{"compound": "B20 CoSi", "space_group": "P213", "system": "+2.4% biaxial strain in the (111) plane, other dimensions held", "method": "GFN1-xTB (tight binding)", "remark": "without LO-TO splitting", "highest Γ-point phonon frequency [cm^-1]": 371, "measured": "unstrained CoSi (B20 cubic, P213): highest zone-centre phonon = 423.4 cm⁻¹ (single crystal, 40 K, inelastic neutron scattering)"}
{"compound": "tetragonal SnHfSr2O6", "space_group": "I4/m", "method": "DFT-PBEsol", "remark": "without LO-TO splitting", "highest Γ-point phonon frequency [cm^-1]": 794}
{"compound": "monoclinic InCu2LaO4", "space_group": "C2/m", "method": "DFT-r2SCAN", "remark": "without LO-TO splitting", "highest Γ-point phonon frequency [cm^-1]": 664}
{"compound": "orthorhombic BiZn2CaSb", "space_group": "Pmmm", "method": "DFT-PBEsol", "remark": "without LO-TO splitting", "highest Γ-point phonon frequency [cm^-1]": 269}
{"compound": "CaF2-type nickel disilicide", "system": "at 3 GPa", "method": "DFT-PBE", "remark": "without LO-TO splitting", "highest Γ-point phonon frequency [cm^-1]": 325}
{"compound": "rhombohedral NbHf7C4", "space_group": "R3m", "method": "SevenNet-l3i5 (machine-learned potential)", "remark": "without LO-TO splitting", "highest Γ-point phonon frequency [cm^-1]": 638}
{"compound": "rhombohedral ordered HgS0.5Se0.5", "space_group": "R3m", "method": "Stillinger-Weber (force field)", "remark": "without LO-TO splitting", "highest Γ-point phonon frequency [cm^-1]": 339}
{"compound": "InGa3Sb4", "space_group": "Pmm2", "method": "PET-OMAD-S (machine-learned potential)", "remark": "without LO-TO splitting", "highest Γ-point phonon frequency [cm^-1]": 212}
{"compound": "trigonal ordered Zr0.5Ti0.5S2", "space_group": "P-3m1", "method": "optB88-vdW", "remark": "without LO-TO splitting", "highest Γ-point phonon frequency [cm^-1]": 359}
{"compound": "GaAs (gallium(III) arsenide)", "system": "+3% shear strain between [110] and [001]", "method": "GFN1-xTB (tight binding)", "remark": "without LO-TO splitting", "highest Γ-point phonon frequency [cm^-1]": 219, "measured": "unstrained GaAs (F-43m): highest zone-centre phonon = 269 cm⁻¹ (far-infrared ellipsometry)"}
{"compound": "monoclinic Mo5Ti3", "space_group": "C2/m", "method": "PET-MAD-S 1.6 (machine-learned potential)", "remark": "without LO-TO splitting", "highest Γ-point phonon frequency [cm^-1]": 272}
{"compound": "rhombohedral Nb2Na2O3S3", "space_group": "R3", "method": "SevenNet-l3i5 (machine-learned potential)", "remark": "without LO-TO splitting", "highest Γ-point phonon frequency [cm^-1]": 708}
{"compound": "monoclinic CuMg3O4", "space_group": "C2/m", "method": "MACE-MPA-0 (machine-learned potential)", "remark": "without LO-TO splitting", "highest Γ-point phonon frequency [cm^-1]": 511}
{"compound": "tetragonal Pd6PtFe7", "space_group": "P4/mmm", "method": "EAM (force field)", "remark": "without LO-TO splitting", "highest Γ-point phonon frequency [cm^-1]": 242}
{"compound": "trigonal tellurium", "space_group": "P3_121", "system": "+0.75% shear strain between [1-100] and [11-20]", "method": "DFT (LDA)", "remark": "without LO-TO splitting", "highest Γ-point phonon frequency [cm^-1]": 125, "measured": "unstrained Te (P3221): highest zone-centre phonon = 141 cm⁻¹ (Raman at room temperature)"}
{"compound": "wurtzite AlSb", "space_group": "P63mc", "method": "DFT-PBEsol", "remark": "without LO-TO splitting", "highest Γ-point phonon frequency [cm^-1]": 319, "measured": "AlSb (F-43m): highest zone-centre phonon = 319 cm⁻¹ (infrared reststrahlen reflectivity)"}
{"compound": "B2 GaCo", "space_group": "Pm-3m", "system": "-4.5% biaxial strain in the (001) plane", "method": "PET-MAD-S 1.6 (machine-learned potential)", "remark": "without LO-TO splitting", "highest Γ-point phonon frequency [cm^-1]": 267}
{"compound": "tetragonal Na4H3F", "space_group": "P4/mmm", "system": "+1.5% shear strain between [110] and [001]", "method": "DFT-PBEsol", "remark": "without LO-TO splitting", "highest Γ-point phonon frequency [cm^-1]": 895}
{"compound": "monoclinic CuAuCs2O2", "space_group": "C2/m", "method": "PBE+U+D4", "remark": "without LO-TO splitting", "highest Γ-point phonon frequency [cm^-1]": 557}
{"compound": "trigonal BaSb2O6 (barium antimonate)", "space_group": "P-31m", "system": "+1.2% biaxial strain in the (0001) plane", "method": "DFT-r2SCAN", "remark": "without LO-TO splitting", "highest Γ-point phonon frequency [cm^-1]": 654}
{"compound": "rhombohedral ordered GeS0.4Se0.6", "space_group": "R-3m", "method": "PET-OMat-S (machine-learned potential)", "remark": "without LO-TO splitting", "highest Γ-point phonon frequency [cm^-1]": 233}
{"compound": "trigonal ordered Ga0.75Al0.25As", "space_group": "P3m1", "system": "+3.6% uniaxial strain along [0001]", "method": "DFT-r2SCAN", "remark": "without LO-TO splitting", "highest Γ-point phonon frequency [cm^-1]": 352}
{"compound": "cubic Cs2SnBr6 (cesium tin(IV) bromide)", "space_group": "Fm-3m", "method": "PET-OMat-S (machine-learned potential)", "remark": "without LO-TO splitting", "highest Γ-point phonon frequency [cm^-1]": 196, "measured": "highest zone-centre phonon = 222 cm⁻¹ (298 K, nu3 (t1u) mode)"}
{"compound": "orthorhombic GaB2N3", "space_group": "Imm2", "method": "PET-OMAD-S (machine-learned potential)", "remark": "without LO-TO splitting", "highest Γ-point phonon frequency [cm^-1]": 946}